Calculated properties

We ran r2SCAN meta-GGA on Si (C2/m) and found that its volume per atom is 21.0 Å³ per atom. Experimentally, Si (Fd-3m) has a volume of 20.02 Å³/atom (diffraction). We ran r2SCAN meta-GGA on WHfO5 (C2/m) (-0.5% axial strain in the [001] direction) (remark: doubtful) and found that its m_e* is 1.27 m_e.